At the PET-MAD-S 1.6 (machine-learned potential) level, Ti2WHfSi4 (Pmm2, No. 25) (12 GPa) shows a volume of 14.3 Å3/atom.
According to r²SCAN+D3(BJ), GaInAl2Se2S2 (P1, No. 1) has a formation energy per atom of -0.79 eV per atom.
At the DFT (r2SCAN) level, TeOBr4 (I4/m, No. 87) (remark: doubtful: it includes the strain energy of another functional's geometry) shows a formation energy per atom of -0.40 eV per atom.
According to PET-OMat-S (machine-learned potential), UK2Br6 (Fm-3m, No. 225) has a minimum optical phonon frequency ω_min at the Γ point (imaginary modes negative) of -33.45 cm^-1.
At the HSE12s level, Rh3Mn2Ge (P6_3/mmc, No. 194) (remark: not the ground state) shows a calculated bandgap energy of 0.00 eV.
At the DFT (r2SCAN) level, TiPbGeO5 (C2/c, No. 15) (16 GPa) (remark: doubtful: two programs disagree under PBEsol) shows a shortest O–X distance (X in the first shell) of 1.737 Å.
According to hybrid DFT (HSE06), SnCdAs2 (Ama2, No. 40) (remark: doubtful: it includes the strain energy of another functional's geometry) has a formation energy per atom of -0.16 eV per atom. In experiments on SnCdAs2 (I-42d), the formation enthalpy is -60.7 kJ/mol, or -0.157 eV/atom.
According to DFT (r2SCAN), Zn3Be3Se4Te2 (P3m1, No. 156) has a volume of 21.9 Å3/atom.
According to MACE-MPA-0 (machine-learned potential), Ni3Sb2 (Ibam, No. 72) has a volume of 16.1 Å3/atom.
According to DFT-PBEsol, HfLa2MgO6 (R-3, No. 148) has an electron effective mass of 2.19 mₑ.
According to DFT (r2SCAN), NiFe3Co4 (P-4m2, No. 115) (12 GPa) has a net magnetization of 1.98 Bohr magnetons per atom.
According to DFT-PBEsol, AgMo (R-3m, No. 166) has a formation energy per atom of 0.48 eV per atom.
At the DFT (r2SCAN) level, Ga2SbP (Pmc2_1, No. 26) (cell parameters taken from Ga2AsP) shows a θ_D from the mean sound velocity of 340.6 K.
According to MACE-MPA-0 (machine-learned potential), Gd3SnN (Pm-3m) has a bulk modulus of 87 GPa.
According to OFR2, CoFeSc4 (P4/mmm, No. 123) (remark: doubtful: it includes the strain energy of another functional's geometry) has a formation energy per atom of -0.21 eV per atom.
According to MACE-MPA-0 (machine-learned potential), Co7Ga (I4/mmm) (remark: without LO-TO splitting) has a highest optical phonon frequency at Γ of 236 cm^-1.
At the PET-OMat-S (machine-learned potential) level, SiNi3Ge2 (P3m1, No. 156) shows a bulk modulus of 113 GPa.
At the hybrid DFT (HSE06) level, NbW5Mo6 (Immm) (remark: doubtful: it includes the strain energy of another functional's geometry) shows a formation energy per atom of -0.05 eV per atom.
According to DFT (r2SCAN), double perovskite TaAlSr2O6 (Fm-3m, No. 225) (remark: doubtful) has a hole eff. mass (directional harmonic avg.) of 1.139 mₑ.
At the r²SCAN+rVV10 level, AuCl3 (P2_1/c, No. 14) shows a volume of 25.5 Å3/atom. Measurements on it find a volume of 26.81 Å³/atom (diffraction).
According to DFT (r2SCAN), Cu2YBaGe2 (P-3m1, No. 164) has a DOS within ~0.2 eV of E_F of 0.446 states/eV per atom.
According to PET-OMat-S (machine-learned potential), Pb4MnSe2Te3 (I4mm) (remark: not the ground state) has a minimum optical phonon frequency ω_min at the Γ point (imaginary modes negative) of -72.17 cm^-1.
At the hybrid DFT (HSE06) level, Y2SSe2 (C2/m, No. 12) shows a calculated direct gap E_g,dir of 2.725 eV.
At the DFT-PBEsol level, Hf3TiIr6 (Amm2) shows a volume of 16.2 Å3/atom.
According to DFT-PBEsol, Sn3Zn6In2Sr4Ge5 (Fmm2, No. 42) (cell parameters taken from Sr4In2Au6Sn3Ge5) (remark: doubtful) has a DOS within ~0.4 eV of E_F of 0.354 states/eV per atom.
At the DFT (r2SCAN) level, In2Sc2Al3N7 (I4/mmm, No. 139) (-0.75% (001) biaxial strain) shows an ε_⊥ (normal to the (001) plane) of 0.606 %.
According to PET-OMAD-S (machine-learned potential), In2Ca2SrAs4 (P-1, No. 2) (P-1-ordered) has a volume of 27.9 Å3/atom.
At the r²SCAN+D3(BJ) level, HfZr2TaSe8 (P2/m) shows a volume of 24.4 Å3/atom.
At the DFT-PBEsol level, perovskite-type Mn4C (+1.2% uniaxial strain parallel to [001]) (remark: doubtful) shows a net magnetization of 0.02 Bohr magnetons per atom.
At the rVV10 level, C4H12CuN2O6 (C2/c) shows a volume of 8.2 Å3/atom. In experiments on it, the volume is 8.51 Å³/atom (diffraction).
At the DFT (LDA) level, SnTaHfSe6 (P3m1, No. 156) (remark: doubtful: it includes the strain energy of another functional's geometry) shows a formation energy per atom of -0.78 eV per atom.
At the MS0 level, Co2Ta (Fd-3m, No. 227) shows a net magnetization of 0.89 Bohr magnetons per atom.